DFT results

ilmenite-type zinc metastannate (R3̄, no. 148), -2% uniaxial strain along [0001] | mBJ | electron effective mass: 0.31 electron masses
Bi3 In1 Tl2 (P4/mmm, no. 123) | optB88-vdW | formation energy: 0.06 eV per atom
gold, +1.5% biaxial strain in the (111) plane | PET-OMAD-S (machine-learned potential) | volume: 17.1 Å³ per atom; vs measured: unstrained Au (Fm-3m): volume 16.96 Å³/atom (diffraction)
VCo3 (Pm-3m), +3% biaxial strain in the (111) plane, other dimensions held | MEAM (force field) | energy relative to the unstrained cell: 24.45 meV/atom | mean in-plane stress, positive in tension: 10.83 GPa
As3 Ga2 In4 N3 (P3m1, no. 156) | WC | calculated band gap: 0.00 eV
C4H12Si (Pnma) | rVV10 | volume: 9.0 Å³ per atom
chromium nitride (I4/mmm, no. 139) | PBEsol+SOC | magnetic moment: 0.00 μB per atom
Ge2ZnO2Cl2 (C2/m) | DD-r2SCANH | calculated band gap: 4.05 eV
C4H8N2O4 (C2/m), +2.4% shear strain between [100] and [010] | r2SCAN+D3(BJ) | energy relative to the unstrained cell: 0.186 meV/atom | shear stress: 0.262 GPa
Cd3 Ge1 S3 Te1 (Amm2, no. 38), -1.5% biaxial strain in the (001) plane | GLLB-SC | calculated band gap: 1.59 eV
Br1 F2 Na1 (R3̄m, no. 166), at 10 GPa | PBEsol+D3 | electron effective mass: 0.74 electron masses
oxygen difluoride (P4₂/mnm, no. 136) | rev-vdW-DF2 | energy relative to the Pnma structure: 490.3 meV/atom
Cl1 N3 Pb1 (P2₁/m, no. 11) | DFT (LDA) (remark: doubtful: it includes the strain energy of another functional's geometry) | formation energy: -0.30 eV per atom
As4 Ga6 In1 Sb3 (Cm, no. 8) | PET-OMat-S (machine-learned potential) | shear modulus (Hill average): 30.68 GPa | Young's modulus (Hill average): 76.35 GPa | Poisson's ratio (Hill average): 0.244 | Vickers hardness (empirical estimate): 4.633 GPa | longitudinal speed of sound in a polycrystal: 4.162 km/s | transverse speed of sound in a polycrystal: 2.422 km/s
Br6 Pd1 Sr1 (R3̄, no. 148) | DFT (LDA) | electron effective mass: 1.50 electron masses
Au1 In1 Ni2 (P4/mmm, no. 123) | DFT-PBEsol | formation energy: -0.13 eV per atom